DFT results

1. ordered Ga₂Se₀.₅S₀.₅Te₂ (space group Cm): LDA (remark: doubtful: it includes the strain energy of another functional's geometry) energy of mixing from Ga2SeTe2 and Ga2STe2 in the Imm2 structure 0.608 meV/atom
2. SrTaF₇(010) slab (space group P2₁/m), d_slab = 7.2 Å: PBEsol surface energy 0.2 J/m2
3. Co (space group P6/mmm): LDA density of states within about 0.2 eV of the Fermi level 0.852 states/eV per atom, mean Fermi velocity 3.084 10⁵ m/s, spin polarisation near the Fermi level -44.23 %, largest spin moment on one atom 1.589 μB [lab value: Co (P63/mmc): ordered moment 1.72 μB (for Co, 0 K, neutron diffraction)]
4. La6AlBi (space group P4/mmm), neutral La vacancy (next to 2 Al, 2 Bi and 8 La), 32-atom cell, from the pure elements: PET-OMat-S (machine-learned potential) formation energy 0.8 eV
5. YRhAu2 (space group P4/mmm), neutral Rh vacancy, 32-atom cell, from the pure elements: LDA (remark: doubtful: it includes the strain energy of another functional's geometry) formation energy 1.8 eV
6. SrLa2SnO6 (space group P21/c): HSE06 volume 16 Å³/atom
7. ZrOsAs (space group P31m), neutral Cᵢ, 27-atom cell, chemical potentials of the pure elements: PET-OMAD-S (machine-learned potential) formation energy 1.3 eV
8. MgLa₃Pt₂AuIn₂ (space group Amm2), Ag_In, 1-in-8 replacement: r2SCAN substitution energy 0.6 eV
9. Ti₂C (space group I4₁/amd), Zn_Ti, 1-in-16 replacement: PBEsol lattice constant a 6.035 Å, lattice constant c 8.515 Å, mean distance from the doped site to its 3 nearest neighbours 2.208 Å, change in volume per atom -0.749 %
10. La₅FeAg₂(010) slab (space group Pbam), d_slab = 12.2 Å: MS-PBEl work function 2.9 eV
11. La₈Al₂Ge (space group C2/m): rev-vdW-DF2 density of states within about 0.4 eV of the Fermi level 1.152 states/eV per atom
12. Mg₂LaTaN₄ (space group Pmn2₁), As_N (site 1 of 3), 1-in-16 replacement: HSE06 substitution energy 1.4 eV
13. CaYCu2Ge2 (space group P-3m1): r²SCAN+SOC density of states within about 0.2 eV of the Fermi level 0.472 states/eV per atom
14. ordered HgSe₀.₂Te₀.₈(010) slab (space group Cm), d_slab = 6.8 Å: r2SCAN ionization potential 5.2 eV
15. RbMnAs (space group P4/nmm): MGGAC density of states within about 0.4 eV of the Fermi level 0.311 states/eV per atom, largest spin moment on one atom 3.927 μB [lab value: ordered moment 4.05 μB (powder, for Mn, 10.6 K, neutron diffraction)]
16. Sc₄Rh₂Ga (space group R3̄m), Zn_Ga, 1-in-4 replacement: HSE06 density of states within about 0.4 eV of the Fermi level 0.454 states/eV per atom
17. Pb₅CdSe₆ (space group C2/m): PBEsol calculated band gap 0.6 eV
18. Sc₅Bi(010) slab (space group Cmmm), d_slab = 13.9 Å: PBEsol work function 3.6 eV
19. Ba2AuCu (space group R3m): SevenNet-0 (machine-learned potential) bulk modulus 26 GPa
20. Ag₄ZnIn₂ (space group C2/m): PBEsol (remark: without LO-TO splitting) highest zone-center phonon 204 cm-1
21. Sr4Zn3F14 (space group P-62m): SevenNet-0+D3(BJ) (machine-learned potential) volume 14 Å³/atom [lab value: Sr4Zn3F14 (Cm): volume 13.49 Å³/atom (294 K, diffraction)]
22. TiGeO₄(001) slab (space group P2₁/c), d_slab = 7.4 Å: PBEsol+U (remark: doubtful: it includes the strain energy of another functional's geometry) surface energy 1.5 J/m2
23. Mn₃PtS₈ (space group R3̄m): LDA (remark: doubtful: the moment doesn't fit the electron count, so bands are partly filled on this k-mesh) largest spin moment on one atom 2.993 μB
24. La₂Rh₂Pd (space group P4/mbm): optB86b-vdW density of states within about 0.2 eV of the Fermi level 0.468 states/eV per atom